Calculated properties

Compound, Symmetry, Case, Method, Result, experimental value
hexagonal Co2Si, #194, at a pressure of 6 GPa, PBEsol, volume 10.2 Å³/atom, Co2Si (Pnma) at ambient pressure: volume 10.89 Å³/atom (diffraction)
trigonal AuKSeO6, #149, -, HSE06@PBE, computed band gap 2.94 eV, -